Computed values

## GeHf2(101) (I4/mcm), 10.2 Å slab
optB88-vdW results
remark: doubtful: it includes the strain energy of another functional's geometry
E_surf: 2.1 J m⁻²

## Co4Cr (C2/m), neutral antisite Cr on the Co sublattice, Co-rich limit, 30-atom supercell
GGA-PBEsol results
remark: doubtful: it relaxed to a cell whose proportions differ from the given one's by over 8%
formation enthalpy: -0.1 eV

## Pd8Sn (I4/mmm), (110) surface, 11.7 Å film
r²SCAN results
DOS near EF (about ±0.2 eV): 1.026 states/eV per atom

## chalcopyrite zinc germanium phosphide (I-42d), Ir atom occupying a Zn lattice site, 1-in-8 replacement
r²SCAN results
unit-cell parameter a: 5.465 angstrom
cell parameter along the c axis: 10.63 angstrom
mean distance between the dopant and its 4 nearest neighbours: 2.258 angstrom
relative change in volume per atom: -0.171 %

## KSbSr (P63/mmc)
r²SCAN results
unit-cell parameter a: 5.831 angstrom
cell parameter along the c axis: 7.193 angstrom
crystal density: 3.896 g cm⁻³
mean nearest-neighbour (NN) spacing: 3.443 angstrom
shortest interatomic distance: 3.366 angstrom

## Co5Pd3 (R3m)
r²SCAN results
DOS near EF (about ±0.4 eV): 0.898 states/eV per atom
spin polarisation near the Fermi level: -66.92 %
highest spin magnetic moment among all atomic sites: 2.103 μB

## K2P2Si (Ibam), Al atom occupying a Si lattice site, 1-in-6 replacement
HSE results
theoretical energy separation between the highest filled and lowest empty states: 0.000 eV

## Al4Ga2N3P3 (P3m1), neutral vacancy on the N sublattice (site 1 of 3), relative to the pure elements, supercell of 48 atoms
PET-OMat-S (machine-learned potential) results
formation enthalpy: 3.6 eV

## Al4La (I4/mmm), neutral vacancy on the Al sublattice (4-fold site), La-rich limit, 25-atom supercell
PET-OMAD-S (machine-learned potential) results
formation enthalpy: -0.3 eV

## ordered In0.2Ga0.8As0.8Sb0.2(010) (Imm2), 8.3 Å slab
HSE12 results
ionization potential: 5.2 eV

## PtZn3 (I4/mmm), Ir substituting for Pt, 1 in 9
HISS results
DOS near EF (about ±0.4 eV): 0.180 states/eV per atom

## BPt2Rh (Pmmn), neutral antisite Pt on the Rh sublattice, relative to the pure elements, supercell of 32 atoms
r2SCAN+SOC results
remark: doubtful: it includes the strain energy of another functional's geometry
formation enthalpy: 0.1 eV

## HfSnGe2O8 (Imm2), (100) surface, 9.8 Å film
HISS results
E_vac − E_CBM: 5.2 eV

## O2PdRh delafossite
r²SCAN results
unit-cell parameter a: 3.040 angstrom
cell parameter along the c axis: 18.11 angstrom
crystal density: 8.299 g cm⁻³
mean nearest-neighbour (NN) spacing: 2.006 angstrom
average nearest-neighbor distance around Pd (CN = 2): 1.998 angstrom
observed: a = 3.021, c = 18.083 Å (powder X-ray diffraction)

## ordered ZnSe0.8Te0.2 (Imm2), neutral interstitial Li, relative to the pure elements, supercell of 30 atoms
HSE results
remark: doubtful: it includes the strain energy of another functional's geometry
formation enthalpy: 1.0 eV

## Ca2SrTe3(001) (Immm), 20.4 Å slab
r²SCAN results
E_vac − E_CBM: 3.0 eV

## InGa4Al2N7 (Cm), neutral N vacancy (site 3 of 7), 42-atom cell
TASK results
remark: doubtful
theoretical largest Eg near the Fermi energy: 1.094 eV

## C3Mo2Nb2 (C2/m)
HISS+SOC results
DOS near EF (about ±0.4 eV): 0.327 states/eV per atom

## potassium chromite(11-20) (P63/mmc), 6.1 Å slab
HSE results
remark: not the ground state
ionization potential: 2.9 eV

## AuSbSn2 (R3m)
GGA-PBEsol results
bulk elastic modulus: 66 GPa

## PdPt6V (P4/mmm)
rev-vdW-DF2 results
DOS near EF (about ±0.4 eV): 1.087 states/eV per atom

## ordered Ta0.6Nb0.4 (I4/mmm)
r²SCAN results
unit-cell parameter a: 3.307 angstrom
cell parameter along the c axis: 16.50 angstrom

## C2N2H5Cl (Cmc21), sheet, 1 layer
HSE06+D3 results
remark: doubtful
E_vac − E_CBM: 1.8 eV

## Ag2B2MnO6 (R-3)
r²SCAN results
unit-cell parameter a: 4.821 angstrom
cell parameter along the c axis: 17.22 angstrom

## ordered Rb1.5K0.5CuP (Pm), neutral vacancy on the Rb sublattice (site 3 of 3), relative to the pure elements, supercell of 32 atoms
r²SCAN results
formation enthalpy: 0.9 eV

## Au3InPd3Sb (Pm)
r²SCAN results
longitudinal sound speed in the polycrystalline material: 3.475 km s⁻¹
polycrystalline transverse sound velocity: 1.242 km s⁻¹
θD from elastic constants: 162.0 K

## Ta5Nb6Pd (Immm), (001) surface, 20.6 Å film
optPBE-vdW results
remark: doubtful: it includes the strain energy of another functional's geometry
E_surf: 2.6 J m⁻²

## Pt9Sn2Zn (P4/mmm), Bi atom occupying a Sn lattice site, 1-in-8 replacement
r2SCAN+SOC results
DOS near EF (about ±0.4 eV): 0.473 states/eV per atom

## ordered Mg0.625Zn0.375O (I4/mmm), Al atom occupying a Mg lattice site (site 2 of 2), 1-in-10 replacement
GGA-PBEsol results
theoretical largest Eg near the Fermi energy: 1.632 eV
theoretical energy separation between the highest filled and lowest empty states: 0.000 eV

## GeN4Si2 (P21/m), neutral vacancy on the N sublattice (site 2 of 4), relative to the pure elements, supercell of 28 atoms
PET-OMat-S (machine-learned potential) results
formation enthalpy: 3.1 eV

## Ta2Ru3Al (P4/mmm), (101) surface, 8.8 Å film
HSE results
DOS near EF (about ±0.2 eV): 0.358 states/eV per atom

## CdHg2S2Se (C2), neutral interstitial Cd, relative to the pure elements, supercell of 24 atoms
SCAN+rVV10 results
remark: doubtful: it includes the strain energy of another functional's geometry
formation enthalpy: 1.2 eV